DFT results

In the lab, ScIn3 (Pm-3m) shows a volume of 22.18 Å³/atom (diffraction). Within DFT-PBE, AuCu3-type ScIn3 (space group Pm-3m) is found to have a V/N of 23 Å3/atom. Within DFT-r2SCAN, MgCdHg3Te5 (space group Imm2) is found to have a lowest zone-center optical phonon frequency (negative if imaginary) of 18.00 cm^-1. Pb2Zn2SeTe3 (space group Pmmm) was studied in DFT-r2SCAN, where its heat of formation equals -0.3 eV per atom. In the lab, VN (Fm-3m) shows a volume of 8.82 Å³/atom (293 K, diffraction). Within DFT-PBEsol, rock-salt VN (space group Fm-3m) is found to have a V/N of 9 Å3/atom. Ba2BiTaO6 (space group Pmm2) was studied in DFT-r2SCAN, where its me* equals 1.09 m₀. Measurements on ZrSi (Pnma) find a density of 5.56 g/cm³ (B27 orthorhombic) and a = 6.993, b = 3.784, c = 5.3 Å (powder, Debye-Scherrer XRD, on the paper's own axes). FeB-type zirconium monosilicide was studied in DFT-PBEsol, where its mass density equals 5.734 g/cm3, its average nearest-neighbor distance ⟨dNN⟩ equals 2.588 angstrom, its a-axis length equals 6.942 angstrom, its cell parameter along the b axis equals 3.774 angstrom, its c-axis length equals 5.275 angstrom and its average of the 9 shortest interatomic distances from the Si site equals 2.699 angstrom. YScInN3 (space group Imm2) was studied in DFT-HSE06, where its calculated band gap Eg equals 2.3 eV. ilmenite-type MnSnO3 (space group R-3) (-3% biaxial strain in the (0001) plane) was studied in LDA+U, where its magnetic moment equals 0.0 Bohr magnetons per atom. hexagonal rhenium diboride (under an applied pressure of 3 GPa) was studied in TPSS, where its electronic density of states near the Fermi level (within about 0.2 eV) equals 0.214 states/eV per atom. In2SSe2 (space group P-3m1) (+2% biaxial strain in the (0001) plane, other dimensions held) was studied in r²SCAN+D3(BJ), where its average nearest-neighbor distance ⟨dNN⟩ equals 2.695 angstrom, its shortest In–X distance (X in the first shell) equals 2.646 angstrom and its longest In bond length in the first coordination shell equals 2.891 angstrom. Within DFT-PBE, LaPtZnGa (space group R3m) is found to have a V/N of 22 Å3/atom. As measured, Sr2CrO4 (Pna21) has a volume of 14.80 Å³/atom (diffraction). Within DFT-PBEsol, α-Sr2CrO4 (space group I4/mmm) is found to have a V/N of 13 Å3/atom. In experiments on SrH2 (Pnma), the volume is 14.93 Å³/atom (293 K, diffraction). orthorhombic strontium dihydride was studied in vdW-DF-C09, where its V/N equals 14 Å3/atom. ordered Sn0.25Ge0.5Si0.25O2 (space group P-1) was studied in rigid-ion Morse (force field), where its V/N equals 10 Å3/atom. YAlN2 (space group Pm) was studied in DFT-PBE, where its me* equals 0.36 m₀. ordered W0.5Mo0.5 (space group Cmmm) was studied in MACE-MPA-0 (machine-learned potential) (remark: without LO-TO splitting), where its highest phonon wavenumber at q = 0 (without LO–TO splitting) equals 229 cm^-1.